Computed values

rhombohedral gallium monosulfide (GaS) [R$\bar{3}$m] / HSE06+D3(BJ) / calculated widest gap in the density of states around E$_F$ 2.437 eV / calculated electronic gap between occupied and empty levels 2.437 eV [experiment: GaS (3-layer polytype, R-3m): band gap 2.55 eV (film, room-temperature photoluminescence)]